| crystal | space group | case | method | volume [Å³ per atom] | measured |
|---|---|---|---|---|---|
| wolframite-type FeVO₄ | P2/c | - | r2SCAN | 9.8 | FeVO4 (Cmcm): volume 11.86 Å³/atom (diffraction) |
| Cs₂BeCl₄ | P2₁/m | - | r2SCAN | 32.6 | - |
| Tl₃Be₂Br₁₁ | R32 | - | r2SCAN+rVV10 | 28.6 | - |
| NbNiB | P6̄2m | - | r2SCAN | 11.0 | NbNiB (Cmcm): volume 11.41 Å³/atom (diffraction) |
| Sb₂O₃ | P4₂/nmc | - | PBE | 18.0 | Sb2O3 (Fd-3m): volume 17.10 Å³/atom (diffraction) |
| CsCoCl₄ | P2₁/c | - | r2SCAN+rVV10 | 25.5 | - |
| Fe₄Al₃CrO₁₂ | R3 | - | r2SCAN+U | 9.4 | - |
| Laves phase CsBi2 | Fd-3m | - | r2SCAN | 39.0 | - |
| Re₃P | Cmcm | - | PBE | 14.1 | - |
| KDy₂NiO₅ | C2/m | - | r2SCAN+U | 13.1 | - |
| POF₃ | Pnma | - | r2SCAN+D4 | 15.6 | - |
| Zr₅Sb₃ | P6₃/mcm | spin polarisation off | r2SCAN | 22.6 | - |
| Lu₂CrF₈ | Cmmm | - | r2SCAN+U | 19.8 | - |
| LiTiNiAl | I-4m2 | - | PBE | 13.2 | - |
| Ni₆Be₃Si₂ | R3̄m | - | r2SCAN | 9.7 | - |
| Sb3C16F9 | P3 | - | r2SCAN+rVV10 | 13.4 | - |
| BaMg₂Cu₂Sn₂ | R3̄m | - | r2SCAN | 23.7 | - |
| RuPI | P2₁3 | - | r2SCAN | 19.0 | - |
| YCo2H4 | I41/a | - | r2SCAN | 8.2 | - |
| Mg₃BN₃ | Cmcm | - | r2SCAN | 10.0 | Mg3BN3 (P63/mmc): volume 12.46 Å³/atom (diffraction) |
| Cm₃Pd₂Ga₅Al₄ | Amm2 | - | r2SCAN | 18.9 | - |
| SrAgGe₃ | I4mm | - | r2SCAN | 22.0 | - |
| ScTa₂C₃ | I4/mmm | - | r2SCAN | 11.4 | - |
| KMgSb | P4/nmm | - | PBE | 32.5 | volume 31.65 Å³/atom (diffraction) |